With DFT-r2SCAN, we obtain for Mn3SiN4 (I-42m) an energetic preference for ferromagnetism over the lowest-lying alternative ordering of -248 meV per magnetic atom. With r2SCAN+rVV10, we obtain for Y8As3I8 (No. 10) (remark: the magnetic order is undecided) a maximum local moment m_max of 0.25 μB, a magnetisation μ0M of 0.00 T, a magnitude of the spin polarization at the Fermi level of 0.0 % and an energetic preference for ferromagnetism over the lowest-lying alternative ordering of -0.6 meV per magnetic atom. With r2SCAN+U, we obtain for Ni7O8 (No. 12) an energy relative to competing phases of 62 meV/atom and a DOS at the Fermi level of 0.26 per eV per atom. Calculations on HfTa4VO3 (No. 31) with DFT-PBE yield an average volume per atom of 14.5 Å3/atom. With DFT-HSE06, we obtain for CsZnP (P4/nmm) a theoretical min. direct gap of 0.79 eV. Experiment gives KCr(SO4)2 (P-3) a saturation moment per atom of 0.25 μB (powder, 1.8 K, magnetisation against field). Calculations on anhydrous chrome alum (No. 147) with r2SCAN+U (remark: the magnetic order is undecided) yield a maximum local moment m_max of 2.44 μB, a magnetisation μ0M of 0.22 T and an energetic preference for ferromagnetism over the lowest-lying alternative ordering of 0.0 meV per magnetic atom. With r2SCAN+rVV10, we obtain for MgCdS2 (Pna21) a calculated density of 3.52 g/cm^3, an energy relative to competing phases of 25 meV/atom and an energy of cohesion of 3.54 eV atom⁻¹. With r2SCAN+rVV10, we obtain for Hg(NO3)2 (No. 14) a ΔHf of -0.35 eV atom⁻¹. Calculations on CuUO4 (P21/c) with r2SCAN+U yield a total magnetic moment per atom of 0.00 μ_B/atom. As measured, KSbS2 (C2/c) has a band gap of 1.67 eV (polycrystal, 300 K, database entry flagged as not calculated). With HSE06+D3, we obtain for KSbS2 (Pc) a theoretical E_gap of 2.03 eV. With r2SCAN+rVV10, we obtain for YbLuCuSe3 (Cmcm) a calculated density of 8.25 g/cm^3, an energy relative to competing phases of 33 meV/atom and an energy of cohesion of 4.85 eV atom⁻¹. With DFT-r2SCAN, we obtain for Hg7Ga11Ge7P25 (No. 1) a ΔHf of -0.22 eV atom⁻¹. With DFT-HSE06, we obtain for BaAc2Ge2O8 (R-3m) a theoretical min. direct gap of 5.85 eV. With r2SCAN+U, we obtain for CsCr2F6 (No. 141) a calculated density of 4.04 g/cm^3, an energy relative to competing phases of 10 meV/atom and a DOS at the Fermi level of 0.15 per eV per atom. Calculations on K3AgO (No. 221) with DFT-HSE06 yield a theoretical min. direct gap of 1.49 eV, a calculated density of 2.63 g/cm^3 and an energy relative to competing phases of 48 meV/atom. With DFT-PBE, we obtain for Lu(CN2)Cl (No. 65) a total magnetic moment per atom of 0.00 μ_B/atom. With DFT-r2SCAN, we obtain for B2 TaW a total magnetic moment per atom of 0.00 μ_B/atom. Calculations on KRuO3 (No. 221) with r2SCAN+rVV10 yield a maximum local moment m_max of 1.21 μB, a magnetisation μ0M of 0.00 T and an energetic preference for ferromagnetism over the lowest-lying alternative ordering of -209 meV per magnetic atom. Calculations on V2(BO3)(CO3) (P2/c) with DFT-r2SCAN yield a calculated density of 3.83 g/cm^3, an energy relative to competing phases of 238 meV/atom and an energy of cohesion of 6.09 eV atom⁻¹. With DFT-r2SCAN, we obtain for PdGa2 (Fm-3m) a calculated density of 7.87 g/cm^3, an energy relative to competing phases of 20 meV/atom, an energy of cohesion of 3.70 eV atom⁻¹ and a DOS at the Fermi level of 0.35 per eV per atom. With DFT-HSE06, we obtain for RbZn4SbAs2 (No. 123) a theoretical min. direct gap of 0.36 eV. Calculations on Cs3FeO4 (No. 19) with r2SCAN+U yield an average volume per atom of 22.4 Å3/atom. Calculations on U2OsB6 (Pbam) with DFT-r2SCAN yield an average volume per atom of 10.7 Å3/atom. With DFT-r2SCAN, we obtain for BaGd2O4 (No. 62) a ΔHf of -3.48 eV atom⁻¹.